First-principles data

ordered CsK<sub>0.5</sub>Rb<sub>0.5</sub>S (P-4m2, no. 115) | hybrid DFT (HSE06) | volume per atom: 41.5 Å³ per atom
Ag2Se (P-3m1) | vdW-DF-cx (remark: doubtful: it relaxed to a cell whose proportions differ from the given one's by over 8%) | volume per atom: 20.0 Å³ per atom [measured: Ag2Se (P212121): volume = 19.86 Å³/atom (290 K, diffraction)]